S3SeSnZr (P3m1), at 1.5 GPa by PET-OMAD-S+D3(BJ) (machine-learned potential) -> volume 21 Å³ per atom
double perovskite AgCl6K2Sb by PBEsol -> volume 29 Å³ per atom
C3Ge (Imm2) by PBEsol -> volume 9 Å³ per atom
Mg3Zn2O5 (R-3m), -3% biaxial strain in the (0001) plane by PBE -> volume 9 Å³ per atom
Cu3Ir3Ta2 (P-4m2), at 15 GPa by PBEsol -> volume 13 Å³ per atom
ZrN (zirconium(III) nitride) (P6_3/mmc), started as P-3m1 by optB86b-vdW -> volume 12 Å³ per atom [experimental value: ZrN (Fm-3m): volume 11.99 Å³/atom (diffraction)]
Pd3Ta (Pm-3m) by rev-vdW-DF2 -> volume 15 Å³ per atom [experimental value: Pd3Ta (I4/mmm): volume 15.01 Å³/atom (diffraction)]
HfSi2N4 (R3m) by LDA -> volume 10 Å³ per atom
Cd2SeTe (R3m), +1% biaxial strain in the (0001) plane by Stillinger-Weber (force field) -> volume 31 Å³ per atom
α-cristobalite-like carbon dioxide (P4_12_12) by SevenNet-l3i5+D3(BJ) (machine-learned potential) -> volume 8 Å³ per atom [experimental value: CO2 (Pa-3): volume 14.82 Å³/atom (150 K, diffraction)]
AsNb2P3Ta2 (Cm), +1.2% biaxial strain in the (010) plane by PET-MAD-S 1.6 (machine-learned potential) -> volume 16 Å³ per atom
AlAsBN (P3m1) by rev-vdW-DF2 -> volume 14 Å³ per atom
Ge4Si5Sn3 (P3m1), -1.5% biaxial strain in the (0001) plane by PBE -> volume 25 Å³ per atom
Ag2PdSn (Pm), -1% biaxial strain in the (100) plane by CHGNet 0.3.0 (machine-learned potential) (remark: doubtful: it relaxed to a cell whose proportions differ from the given one's by over 8%) -> volume 19 Å³ per atom
Al4NiRu (R-3m) by PET-OMat-S (machine-learned potential) -> volume 16 Å³ per atom
C5Si4Ta (P3m1), -0.75% biaxial strain in the (0001) plane by GFN1-xTB (tight binding) -> volume 12 Å³ per atom
ordered Hf0.25Ti0.75O2 (C222), -1% biaxial strain in the (001) plane by PBEsol -> volume 12 Å³ per atom
AlGa2N3 (P3m1), P3m1 order with 33% unlike pairs by PBE -> volume 11 Å³ per atom
CuPt-ordered In0.5Ga0.5Sb, at 1 GPa by PET-OMat-S (machine-learned potential) -> volume 33 Å³ per atom
C2Li3NaO6 (C2/m), at 8 GPa by SevenNet-l3i5 (machine-learned potential) -> volume 9 Å³ per atom
Ga2In3N6Sc (C2) by r2SCAN -> volume 11 Å³ per atom
ordered Ge0.5Si0.5O2 (P2_1) by MACE-MPA-0 (machine-learned potential) -> volume 16 Å³ per atom
AlPtW6 (P-4m2) by EAM (force field) -> volume 17 Å³ per atom
Al2O6SnSr (I-42m) by PBEsol -> volume 10 Å³ per atom
SrCaNi5Zn5 (Cmm2), -3% uniaxial strain along [100] by PBE -> volume 16 Å³ per atom
NaAuF4 (sodium tetrafluoroaurate(III)) (I4/mcm), -1% biaxial strain in the (110) plane by PBE -> volume 15 Å³ per atom [experimental value: unstrained NaAuF4 (I4/mcm): volume 13.90 Å³/atom (diffraction)]
ordered Ge1.5Si1.5N4 (Pm), -2% uniaxial strain along [001] by PET-OMAD-S+D3(BJ) (machine-learned potential) -> volume 11 Å³ per atom
Ga12Gd2Ni (P4/nbm) by PBE+U -> volume 19 Å³ per atom
FeO6Sr2V (P4/mmm), at 4 GPa by MACE-MPA-0 (machine-learned potential) -> volume 12 Å³ per atom
ordered Ga0.5Al0.5Sb (R3m) by PET-MAD-S 1.6 (machine-learned potential) -> volume 29 Å³ per atom
Cu3Ti-type Cu3Sn by PBE -> volume 15 Å³ per atom [experimental value: volume 14.05 Å³/atom (diffraction)]
In4BP5 (Cm) by r2SCAN -> volume 22 Å³ per atom